| formula | space group | functional | volume [Å³ per atom] | experimental value |
|---|---|---|---|---|
| Ca4Ir8P7 | P21/m | r2SCAN | 17 | volume 16.81 Å³/atom (diffraction) |
| Ba7La16Cu4Pt4SnO40 | P1 | r2SCAN+U | 16 | - |
| LiLa2MoO6 | P21/c | HSE06 | 13 | volume 12.54 Å³/atom (295 K, diffraction) |
| Ti4Ni2P3 | Amm2 | PBEsol | 13 | - |
| ilmenite zinc metastannate | - | r2SCAN | 11 | - |
| LaNi2In2 | C2/m | PBEsol | 20 | - |
| Ta4Nb5 | I4/mmm | r2SCAN | 18 | - |
| Ta3Zn3N | Fd-3m | r2SCAN | 14 | - |
| Ba7BeSn12O32 | Cm | r2SCANh | 16 | - |
| La2N2S | C2/c | HSE06 | 19 | - |
| NbPd6Ag | P4/mmm | r2SCAN | 15 | - |
| NbP | I41md | PBEsol | 16 | - |
| Zr2Nb2Rh | I4/mmm | r2SCAN | 19 | - |
| CsPrZnTe3 | Cmcm | r2SCAN+rVV10 | 38 | volume 37.15 Å³/atom (153 K, diffraction) |
| orthorhombic BaCu2S2 | - | r2SCAN | 19 | volume 19.51 Å³/atom (diffraction) |
| Ag8Zn16Al7BO32 | I-42m | r2SCANh | 12 | - |
| alpha-aluminum arsenate | - | r2SCAN+rVV10 | 13 | volume 13.68 Å³/atom (diffraction) |
| Mg6AgGa5 | Cmmm | r2SCAN | 18 | - |
| Sc4PtGe3 | Pmm2 | r2SCAN | 19 | - |
| Sr6Cu3N5 | P42mc | r2SCANh | 19 | volume 19.63 Å³/atom (diffraction) |
| YCu5Si3 | Cmcm | r2SCAN | 15 | - |
| B4 zinc oxide | - | B3LYP | 12 | volume 11.80 Å³/atom (diffraction) |
| Th2Rh6H | Fm-3m | r2SCAN | 16 | - |
| NaNi3O5 | Pnma | r2SCAN | 10 | - |